Calculated properties

3C-SiC [F-43m], +1% uniaxial strain along [001] / GGA-PBE (remark: without LO-TO splitting) / highest Γ-point phonon frequency: 772 1/cm; vs measured: unstrained SiC (3C (zinc blende), F-43m): highest zone-centre phonon = 797.5 cm⁻¹ (292 K, FTIR reflectance)
Fe7Ru [Im-3m, #229] / LDA / magnetization M: 1.8 Bohr magnetons per atom
SnZnO2 [P4mm, #99], under an applied pressure of 1 GPa / r²SCAN / calculated smallest direct gap: 1.427 eV
GaAlBAs3 [P3m1, #156] / GW (G₀W₀@PBE) / calculated E_gap: 0.7 eV
SnMgO2 [Imma, #74], +3% biaxial strain parallel to (001), zero out-of-plane strain / vdW-DF-C09 / strain energy: 19.04 meV per atom / mean in-plane stress (negative in compression): 5.940 GPa
Mo2SSe2Te [P3m1, #156], -1.6% equibiaxial strain in (0001) / PBE+D3(BJ) / unit-cell parameter a: 3.244 Å / unit-cell edge length c: 12.90 Å / density: 7.196 g cm⁻³ / mean NN distance: 2.512 Å / minimum distance from Mo to its nearest neighbors: 2.412 Å / longest Mo bond length in the first coordination shell: 2.694 Å
NbNiGe2Si2 [C2], at 5 GPa / PET-OMAD-S (machine-learned potential) / volume: 14 Å³ per atom
ordered Hf0.5Ti0.5Se2 [Cmmm, #65] / MS2 / density of states N(E) averaged over approximately EF ± 0.2 eV: 0.098 states/eV per atom
Mg2Cd2Se3Te [Pmm2] / GGA-PBE (remark: without LO-TO splitting) / highest Γ-point phonon frequency: 274 1/cm
FeCoNi2 [Cm, #8], +3% biaxial strain parallel to (001), zero out-of-plane strain / LDA / magnetization M: 1.3 Bohr magnetons per atom
ordered InP0.5Sb0.5 [Pmn21, #31] / PET-MAD-S 1.6 (machine-learned potential) / formation enthalpy: -0.3 eV/atom
CdHgAsCl [R3m, #160], under an applied pressure of 1 GPa / RPBE / calculated E_gap: 0.0 eV
wurtzite SiGe [P63mc] / GGA-PBE / formation enthalpy: 0.0 eV/atom
NaSrCoF6 [P1, #1] / PBE+U / unit-cell parameter a: 5.538 Å / b: 5.569 Å / unit-cell edge length c: 10.23 Å
D019 yttrium trialuminide [P63/mmc, #194], -3.6% biaxial strain parallel to (0001), zero out-of-plane strain / r²SCAN / calculated E_gap: 0.0 eV
AlB2-type NbB2 [P6/mmm] / GGA-PBEsol / volume: 9 Å³ per atom